DFT results

1. Ba3Al3Si2GeH3 [R3]: DFT-PBE formation energy -0.48 eV/atom
2. NaI [Fm-3m]: DFT-PBEsol bulk modulus 17 GPa; vs observed: bulk modulus 14.9 GPa (ultrasonic)
3. wurtzite magnesium telluride: DFT-PBEsol (remark: without LO-TO splitting) highest zone-center phonon frequency 261 cm-1
4. ZrS (zirconium monosulfide) [P4/nmm, No. 129], [100]–[001] shear strain: +2.25%: DFT-PBEsol density of states within about 0.2 eV of the Fermi level 0.653 states/eV per atom, Drude plasma energy (mean over directions) 6.126 eV, resistivity times mean free path, ρλ (mean over directions) 8.607 10⁻¹⁶ Ω m², energy relative to the unstrained cell 0.712 meV/atom, shear stress 0.747 GPa
5. TiSe (titanium monoselenide) [P-6m2, No. 187]: DFT-PBE volume 17.3 Å³/atom; vs observed: TiSe (P63/mmc): volume 17.06 Å³/atom (diffraction)
6. FeAs2 (iron diarsenide) [Pnnm, No. 58]: DFT-r2SCAN mean electron effective mass 1.33 m_e
7. Ru-Cu-Al compound Ru2CuAl [I-4m2, No. 119]: AM05 volume 13.0 Å³/atom
8. SrFI [P4/nmm], on the lattice of BaFI: DFT (LDA) (remark: doubtful) hole mass (harmonic mean over directions) 2.192 m_e
9. calcite calcium carbonate [R-3c, No. 167]: DFT-PBEsol lattice constant a 4.994 Å, lattice constant c 16.88 Å, density 2.736 g/cm³, mean distance to the nearest neighbour 1.503 Å, mean distance from Ca to its 6 nearest neighbours 2.347 Å; vs observed: a = 4.988, c = 17.052 Å (calcite, 298 K, powder XRD), density 2.72 g/cm³ (calcite)
10. Heusler ZrCu2Al [Fm-3m, No. 225]: PET-OMAD-S (machine-learned potential) volume 14.7 Å³/atom
11. ordered Ga0.5Al0.5P [P3m1, No. 156], (0001) biaxial strain, ε = -2%: DFT-PBEsol lattice constant a 3.770 Å, lattice constant c 6.393 Å, density 3.348 g/cm³, mean distance to the nearest neighbour 2.331 Å, shortest distance from Al to its first shell of neighbours 2.331 Å, longest distance from Al to its first shell of neighbours 2.370 Å
12. As2 B1 Ga1 [P-4m2, No. 115], -3.6% uniaxial deformation along [110]: PET-MAD-S 1.6 (machine-learned potential) energy relative to the unstrained cell 9.240 meV/atom, uniaxial stress, positive in tension -4.387 GPa
13. rocksalt sodium fluoride [Fm-3m, No. 225]: mBJ theoretical band gap 11.10 eV; vs observed: band gap 11.5 eV (approximate value)
14. full-Heusler HfPd2Ga: PET-OMAD-S (machine-learned potential) volume 15.9 Å³/atom
15. TiCl2 (titanium dichloride) [Fm-3m, No. 225]: DFT-r2SCAN density 3.203 g/cm³, mean distance to the nearest neighbour 2.714 Å, lattice constant a 6.269 Å, mean distance from the Cl site to its 10 nearest neighbours 2.966 Å; vs observed: TiCl2 (P-3m1): density 3.13 g/cm³ (298 K, printed as relative density)
16. Pt (platinum) [Fm-3m, No. 225], -2.4% uniaxial deformation along [110]: DFT-PBEsol volume 14.9 Å³/atom; vs observed: unstrained Pt (Fm-3m): volume 15.09 Å³/atom (diffraction)
17. chalcopyrite-type NaPN2, (001) biaxial strain, ε = +1.5%: DFT-PBEsol lowest optical phonon at the zone centre (negative if imaginary) 146.1 cm⁻¹, mean lattice thermal conductivity at 300 K 14.71 W/(m K), lattice thermal conductivity across the c axis at 300 K 15.84 W/(m K), lattice thermal conductivity along the c axis at 300 K 12.45 W/(m K), mean lattice thermal conductivity at 300 K with a single isotope of each element 14.71 W/(m K)
18. Ni-Cu-Ru compound NiCuRu [P3m1, No. 156]: DFT-r2SCAN theoretical band gap 0.00 eV
19. CaMgGe2O6 [R-3]: PET-OMAD-S (machine-learned potential) elastic constant C44 37.11 GPa, Poisson's ratio (Hill average) 0.254, longitudinal speed of sound in a polycrystal 6.932 km/s, transverse speed of sound in a polycrystal 3.979 km/s, elastic Debye temperature 570.7 K
20. SrGa2 (strontium digallide) [P6/mmm, No. 191]: DFT-PBEsol volume 25.0 Å³/atom
21. zincblende gallium(III) arsenide [F-43m, No. 216], (001) biaxial strain, ε = +1.5%: PBE0 theoretical smallest direct gap 1.804 eV; vs observed: unstrained GaAs (F-43m): band gap 1.43 eV (bulk)
22. ordered AlP0.75As0.25 [R3m, No. 160]: PET-MAD-S 1.6 (machine-learned potential) bulk modulus 77 GPa
23. cubic aluminum arsenide, (111) biaxial strain, ε = -0.8%: DFT-r2SCAN hole mass (harmonic mean over directions) 0.272 m_e, energy relative to the unstrained cell 1.619 meV/atom, mean in-plane stress, positive in tension -1.428 GPa
24. NaNCO [R3m]: DFT-PBE volume 14.8 Å³/atom; vs observed: volume 13.93 Å³/atom (diffraction)
25. MgHgS2 [P-4m2], -1% biaxial strain in the (001) plane: PBEsol on HSE06 bands + spin-orbit coupling electron mobility at 300 K (mean over directions) 200.3 cm²/(V s), electron mobility at 300 K (in the strained plane, on average) 196.5 cm²/(V s), electron mobility at 300 K (normal to the strained plane) 207.8 cm²/(V s)
26. ordered Ta0.5Nb0.5P [P-6m2, No. 187]: DFT-r2SCAN elastic Debye temperature 497.8 K
27. cristobalite-like GeSe2 [I-42d]: PBEsol+SOC theoretical smallest direct gap 1.542 eV; vs observed: GeSe2 (P21/c): band gap 2.5 eV (crystalline)
28. CaF2-type cobalt disilicide, -1% uniaxial deformation along [001]: DFT-PBEsol resistivity times mean free path, ρλ (in the basal plane) 9.121 10⁻¹⁶ Ω m², resistivity times mean free path, ρλ (along c) 9.427 10⁻¹⁶ Ω m², energy relative to the unstrained cell 0.581 meV/atom, uniaxial stress, positive in tension -1.518 GPa
29. rocksalt titanium monocarbide: DFT-PBE volume 10.2 Å³/atom; vs observed: volume 10.13 Å³/atom (diffraction)
30. cesium lanthanum sulfide CsLaS2 [R-3m, No. 166]: DFT-PBEsol (remark: doubtful) hole mass (harmonic mean over directions) 0.763 m_e
31. cubic zinc sulphide, pressurized to 6 GPa: GLLB-SC hole mass (harmonic mean over directions) 0.404 m_e; vs observed: ZnS (zincblende, F-43m) at ambient pressure: hole mass 0.59 m_e (300 K)
32. blue gold (AuIn2): DFT-PBE density of states within about 0.2 eV of the Fermi level 0.342 states/eV per atom, mean Fermi velocity 11.61 10⁵ m/s